{"compound": "Cs₂RbCl₃", "space_group": "I4/mmm", "method": "SevenNet-l3i5 (machine-learned potential)", "heat of formation [eV atom⁻¹]": -1.99}
{"compound": "LaSb (lanthanum antimonide)", "space_group": "Fm-3m", "system": "on the lattice of YSb", "method": "AM05", "electronic density of states near the Fermi level (within about 0.2 eV) [states/eV per atom]": 0.195, "⟨v_F⟩ [10⁵ m/s]": 5.134}
{"compound": "CrAuO₂", "space_group": "R-3m", "system": "at 10 GPa", "method": "PBEsol", "remark": "doubtful", "largest atomic spin magnetic moment [μ_B]": 2.319}
{"compound": "CsNaPb₂F₆", "space_group": "R3", "method": "PBEsol", "heat of formation [eV atom⁻¹]": -2.44}
{"compound": "Sn₃GeSi₂", "space_group": "P3m1", "system": "-0.5% biaxial strain in the (10-10) plane", "method": "PBE", "strain energy [meV/atom]": 0.579, "⟨σ_∥⟩ (tension positive) [GPa]": -0.560}
{"compound": "W₃MoS₂Se₆", "space_group": "P3m1", "system": "-1.2% uniaxial strain along [11-20]", "method": "HSE06@PBE", "theoretical energy gap [eV]": 1.08}
{"compound": "NiHfO₃", "space_group": "R-3", "system": "on the lattice of NiTiO3", "method": "PBE", "magnetic moment per atom [μ_B/atom]": 0.40}
{"compound": "wurtzite MgS", "space_group": "P63mc", "method": "PBE0@PBE", "theoretical smallest valence-to-conduction band gap at the same k-point [eV]": 5.204}
{"compound": "Al2PAs", "space_group": "P3m1", "system": "+1.5% uniaxial strain along [11-20], other dimensions held", "method": "r2SCAN", "lowest Γ-point phonon frequency excluding acoustic modes (imaginary reported as negative) [cm⁻¹]": 52.84, "mean electronic dielectric constant ε_∞": 7.823, "isotropically averaged refractive index n(λ → ∞)": 2.797}
{"compound": "Ni₂Cu₃Al₃", "space_group": "P-6m2", "method": "PBEsol", "remark": "doubtful: it includes the strain energy of another functional's geometry", "heat of formation [eV atom⁻¹]": -0.27}
{"compound": "HgZnS2", "space_group": "P3m1", "system": "-1.5% uniaxial strain along [11-20]", "method": "Stillinger-Weber (force field)", "V/N [Å3/atom]": 22.2}
{"compound": "Co2NiSi6", "space_group": "I4/mmm", "system": "+1.6% biaxial strain in the (110) plane", "method": "PBE", "unit cell dimension a [Å]": 3.804, "c lattice constant [Å]": 16.41, "D_calc [g/cm³]": 4.828, "average nearest-neighbor distance [Å]": 2.329, "distance from cobalt to the closest atom in its first coordination shell [Å]": 2.316, "maximum first-shell bond length around cobalt [Å]": 2.350}
{"compound": "Co₂Pt₃Si₁₀", "space_group": "I4/mmm", "method": "SevenNet-l3i5 (machine-learned potential)", "heat of formation [eV atom⁻¹]": -0.49}
{"compound": "Al2NP", "space_group": "P3m1", "system": "-1.5% biaxial strain in the (10-10) plane", "method": "MACE-MPA-0 (machine-learned potential)", "remark": "without LO-TO splitting", "highest optical phonon frequency at Γ [cm⁻¹]": 664}
{"compound": "CuAlMo₂Se₈", "space_group": "P2", "method": "PET-MAD-S 1.6 (machine-learned potential)", "remark": "without LO-TO splitting", "highest optical phonon frequency at Γ [cm⁻¹]": 325}
{"compound": "ordered Ga₀.₅Al₀.₅P", "space_group": "P3m1", "system": "-2.4% biaxial strain in the (11-20) plane", "method": "SevenNet-l3i5 (machine-learned potential)", "strain energy [meV/atom]": 11.96, "⟨σ_∥⟩ (tension positive) [GPa]": -3.845}
{"compound": "rosiaite-type lead metaantimonate", "system": "at 1.5 GPa", "method": "PBE", "unit cell dimension a [Å]": 5.368, "c lattice constant [Å]": 5.405, "D_calc [g/cm³]": 6.729, "average nearest-neighbor distance [Å]": 2.082, "distance from oxygen to the closest atom in its first coordination shell [Å]": 2.021, "maximum first-shell bond length around oxygen [Å]": 2.021, "measured": "PbSb2O6 (P-31m) at ambient pressure: a = 5.295, c = 5.372 Å (diffraction)"}
{"compound": "Cu3Au-type LiAu₃", "system": "on the lattice of NiAu3", "method": "PBEsol", "average nearest-neighbor distance [Å]": 2.792, "mean bond length between the Li site and its 12 nearest neighbours [Å]": 2.792}
{"compound": "ScMn₂Co₅B₂", "space_group": "P4/mbm", "method": "PBE", "magnetic moment per atom [μ_B/atom]": 0.86}
{"compound": "MnTiO₂Br₂", "space_group": "Pmm2", "system": "on the lattice of MnZrO2Br2", "method": "rev-vdW-DF2", "average nearest-neighbor distance [Å]": 2.229, "mean bond length between the Ti site and its 4 nearest neighbours [Å]": 2.018}
{"compound": "TaNb₅N₆", "space_group": "P-62m", "system": "+0.8% biaxial strain in the (0001) plane", "method": "CHGNet 0.3.0 (machine-learned potential)", "V/N [Å3/atom]": 10.9}
{"compound": "MoReS₄", "system": "2D form, -1.6% biaxial strain in its plane", "method": "WC", "electronic density of states near the Fermi level (within about 0.2 eV) [states/eV per atom]": 0.493}
{"compound": "ordered GeS₀.₂Te₀.₈", "space_group": "Cm", "method": "r2SCAN", "unit cell dimension a [Å]": 7.737, "b lattice parameter [Å]": 4.122, "c lattice constant [Å]": 16.80, "D_calc [g/cm³]": 5.643, "average nearest-neighbor distance [Å]": 2.703, "interaxial angle β in the conventional cell [deg]": 95.81}
{"compound": "MgAl₂SnO₆", "space_group": "P-3m1", "system": "-3% biaxial strain in the (0001) plane, other dimensions held", "method": "PBE+D3(BJ)", "remark": "doubtful: the gap is so narrow that the bands may be inverted", "CBM effective mass [m₀]": 0.38}